First-principles data

Formula; Symmetry; Case; Functional; Calculated widest band gap in the vicinity of the Fermi level [eV]; Calculated highest occupied to lowest unoccupied eigenvalue gap [eV]; observed
Lu₂Si₂O₇; C2/m; Ta on the Lu site (Ta_Lu), 12.5% Ta; r2SCAN+D3(BJ)-ATM; 4.042; 0.659; undoped Lu2Si2O7 (C2/m): optical gap 7.15 eV (10 K, exciton peak in synchrotron VUV luminescence excitation)
breyite (CaSiO₃); P1̄; -; LAK; 5.457; 5.457; -